- Mg1 N2 Sn1 (P3m1, no. 156), lattice fixed to that of MgGeN$_{2}$: DFT-LDA calculated minimum direct energy gap 0.423 eV; vs experiment: unstrained Mg1 N2 Sn1 (alloy, Fm-3m): band gap = 2.3 eV
- alpha-PbO (P4/nmm): r2SCAN+rVV10 calculated minimum direct energy gap 2.600 eV; vs experiment: smallest direct gap = 2.84 eV (300 K, optical absorption)
- rhombohedral BaTiO3 (R3m), +1% biaxial strain in the (0001) plane: HSE06 hybrid DFT calculated minimum direct energy gap 4.579 eV; vs experiment: unstrained BaTiO3 (tetragonal, P4mm): smallest direct gap = 3.13 eV (single crystal, 298 K, from k^2 extrapolation, optical absorption edge)
- ordered GaP$_{0.5}$As$_{0.5}$ (Cm, no. 8): HSE06@PBE calculated minimum direct energy gap 1.709 eV; vs experiment: GaP0.5As0.5 (alloy, F-43m): smallest direct gap = 2.04 eV (polycrystal, 1e+17 carriers per cm³, 300 K, electroreflectance)